[r²SCAN+rVV10] PtIn2Te5 (Pmma): V/N = 32.6 A^3/atom
[DFT-r2SCAN] rhombohedral SbAsTe₂Se (R3m): high-frequency dielectric constant ε∞ (r2SCAN) = 32.86
[r²SCAN+rVV10] monoclinic ZrAs₂Se₅ (C2/m): magnetic moment per atom = 0.00 Bohr magnetons per atom
[r²SCAN+rVV10] tetragonal Cu₃In₃Ga₂P₂S₆ (P4̄2c), (212) slab (remark: may be polar): surface formation energy = 0.88 J/m^2
[r²SCAN+U+rVV10] V2OCl4 (C2/m) (remark: the magnetic order is undecided): magnetic moment per atom = 0.57 Bohr magnetons per atom
[DFT-r2SCAN] tetragonal Ti₂W₃Pt (P4/mmm): V/N = 15.7 A^3/atom
[r²SCAN+rVV10] triclinic ZnPdScF₇ (P1̄): formation energy from the elements = -2.89 eV/atom
[DFT-r2SCAN] triclinic MnInSi (P1̄): V/N = 17.2 A^3/atom
[r²SCAN+U] orthorhombic LCO (LiCoO₂) (Pna2₁): V/N = 10.8 A^3/atom; vs experiment: LiCoO2 (R-3m): volume 8.04 Å³/atom (298 K, diffraction)
[r²SCAN+rVV10] AgGa4SnSb3 (P-43m): crystal density = 6.01 g/cm3, signed distance to the hull of all other phases (positive above) = 114 meV atom⁻¹, cohesive energy = 3.04 eV/atom, density of states at the Fermi level = 0.10 per eV per atom
[DFT-r2SCAN] triclinic RbNdTa₂O₆ (P1): V/N = 14.9 A^3/atom
[DFT-HSE06] tetragonal KBa₂Be₂(BC₄O₁₂)(CO₃)₂ (I4̄2d): formation energy from the elements = -2.04 eV/atom